Calculated properties

compound; symmetry; method; average volume per atom [Å³/atom]; measured
KCu₃Ni₃ScP₈O₂₈; P2, #3; HSEsol; 11; -
Cu₂Te₃; Pmma, #51; DFT (r2SCAN); 25; -
Ta₂Sr₂O₇; Fd3̄m, #227; r2SCAN+rVV10; 14; Ta2Sr2O7 (Cmc21): volume 13.84 Å³/atom (diffraction)
CuPmO₂; R3̄m, #166; DFT (r2SCAN); 17; -
ordered Hf₀.₅Zr₀.₅Os₂Si; P4/mmm, #123; DFT (r2SCAN); 15; -
Mo₃Ta₂Zn₂N₈; Cmcm, #63; DFT (r2SCAN); 10; -
LuGdSiO₅; P2₁/c, #14; DFT (r2SCAN); 12; -
ZnBe4Se5; Cmc21; r2SCAN+rVV10; 18; -
PrPaO4; Pbcm; DFT (r2SCAN); 15; -
Hf₂N₂Po; P6₃/mmc, #194; DFT (r2SCAN); 17; -
Li₁₂SiCl₁₆; I4̄3m, #217; DFT (r2SCAN); 19; -
In₃Y₇N₂; Cmmm, #65; DFT (r2SCAN); 23; -
IrGa₆In₇Ag₁₄O₂₈; P3̄, #147; r2SCANh; 13; -
Ag16Cd7Mn2Sn7Te24S6I2; Cm; r2SCAN+rVV10; 31; -
MoMg₂B₄; R3̄m, #166; DFT (LDA); 10; -
VSrBa₂O₄N; P2₁/c, #14; DFT (r2SCAN); 17; -
A15 PtNb₃; -; DFT (r2SCAN); 17; volume 16.96 Å³/atom (diffraction)
Ir₂ScHo₂Si₃; Cmcm, #63; DFT (r2SCAN); 18; -
Lu3Ag2Zn2; I4/mmm; DFT (r2SCAN); 20; -
MnTa₄₈Si₁₅; P1, #1; DFT (r2SCAN); 17; -
WNbMgO₆; P2₁2₁2, #18; r2SCAN+U; 11; -
CaSrSb; I4/mmm, #139; r2SCAN+rVV10; 34; -
Pt2SnGe; Pmmn; DFT (r2SCAN); 19; -
Ga₆SbBr₆Cl₅; C2, #5; rev-vdW-DF2; 31; -
2H-WS₂; -; r2SCAN+D4; 18; volume 17.68 Å³/atom (diffraction)
AgBaSb; P6₃/mmc, #194; HSEsol; 31; volume 30.99 Å³/atom (diffraction)
Mo₄TaHfMg₁₃CuN₂₀; P2₁, #4; DFT (r2SCAN); 13; -
GaF; Pbcm, #57; DFT (r2SCAN); 17; -
WZrTeO₈; P2, #3; DFT (r2SCAN); 13; -
Sn₃Ge₁₉Si₄; R3, #146; r2SCAN+rVV10; 23; -
TaHf₃ScC₅; R3̄m, #166; DFT (r2SCAN); 12; -
NiTa₂S₆; Cmc2₁, #36; r2SCAN+rVV10; 19; -